Computed values

## LuTaO4 (C2/m)
PET-OMat-S+D3(BJ) (machine-learned potential) results
remark: without LO-TO splitting
top optical phonon: 863 cm-1

## vanadium diboride (VB2) (R-3m)
PBEsol results
remark: without LO-TO splitting
top optical phonon: 1007 cm-1

## nickel diphosphide (NiP2) (Pnnm)
PBEsol results
remark: without LO-TO splitting
top optical phonon: 455 cm-1

## monoclinic gallium oxide
r2SCAN results
remark: without LO-TO splitting
top optical phonon: 761 cm-1
measured: highest zone-centre phonon 766.2 cm⁻¹ (beta (monoclinic), single crystal, Raman spectroscopy)

## CaB2GeO6 (R-3)
HSE06 results
remark: without LO-TO splitting
top optical phonon: 1267 cm-1

## AgZr3 (I4/mmm), in the MgZr3 lattice
HISS results
remark: without LO-TO splitting
top optical phonon: 175 cm-1

## silver thiophosphate (Ag3PS4) (Pmn21)
r2SCAN results
remark: without LO-TO splitting
top optical phonon: 533 cm-1

## Ti2W (I4/mmm), +3% biaxial strain in the (001) plane
PBEsol results
remark: without LO-TO splitting
top optical phonon: 288 cm-1

## CaMgAl (P-62m)
PBEsol results
remark: without LO-TO splitting
top optical phonon: 270 cm-1

## Pd3Au (I4/mmm), -2.25% biaxial strain in the (100) plane
EAM (force field) results
remark: without LO-TO splitting
top optical phonon: 198 cm-1

## NaLi2BiBr6 (R3)
PET-OMat-S (machine-learned potential) results
remark: without LO-TO splitting
top optical phonon: 220 cm-1

## MgLaNiSi2 (I-4m2)
PBEsol results
remark: without LO-TO splitting
top optical phonon: 399 cm-1

## SrAl2Bi2 (P63/mmc)
r2SCAN results
remark: without LO-TO splitting
top optical phonon: 390 cm-1

## AuCrO2 (R-3m), in the AuNiO2 lattice
r2SCAN results
remark: without LO-TO splitting
top optical phonon: 699 cm-1

## TiMoPt2Al4 (Pmmm)
PET-OMAD-S (machine-learned potential) results
remark: without LO-TO splitting
top optical phonon: 397 cm-1

## PdNi2Sn (P4/mmm)
PET-OMat-S (machine-learned potential) results
remark: without LO-TO splitting
top optical phonon: 236 cm-1